Simulation summary

GeSi3 in Pmn21, +1.5% biaxial strain in the (001) plane, other dimensions held by HSE06@PBE → calculated smallest direct gap 1.085 eV
rhombohedral GaAlN<sub>2</sub> in R-3m by PBE → calculated smallest direct gap 2.855 eV
h-boron nitride, +2% (0001) biaxial strain by PBE → calculated smallest direct gap 3.301 eV [experimental value: BN (hexagonal (layered), P63/mmc): smallest direct gap = 6.42 eV (film, 300 K, photocurrent excitation spectroscopy)]
monoclinic titanium orthosilicate in P2 by PBE0 → calculated smallest direct gap 6.505 eV
geikielite (MgTiO3) in R-3 by GW (G₀W₀@PBE) → calculated smallest direct gap 5.601 eV [experimental value: band gap = 3.7 eV (298 K)]
Li8SiGeO8 in Amm2 by HSE06@PBE → calculated smallest direct gap 6.497 eV
Mg3ZnO4 in P4/mmm by PBE+D4 → calculated smallest direct gap 3.467 eV
rhombohedral InGa<sub>2</sub>AlO<sub>6</sub> in R3, -1.5% (0001) biaxial strain by GW (G₀W₀@PBE) → calculated smallest direct gap 4.370 eV
orthorhombic Ge<sub>2</sub>Si in Imm2, pressurized to 8 GPa by GFN1-xTB (tight binding) (remark: doubtful: the gap is so narrow that the bands may be crossed or inverted) → calculated smallest direct gap 0.532 eV
monoclinic ScInGa<sub>2</sub>N<sub>4</sub> in Pm by PBEsol → calculated smallest direct gap 1.436 eV
GeSnS<sub>4</sub>, 2D sheet, at the lattice parameters of GeSnSe<sub>4</sub> by HSE06+D3(BJ) → calculated smallest direct gap 2.098 eV
PbHfO3 in P4mm by HSE06 → calculated smallest direct gap 3.729 eV [experimental value: PbHfO3 (perovskite, Pbam): band gap = 3.4 eV (optical measurement)]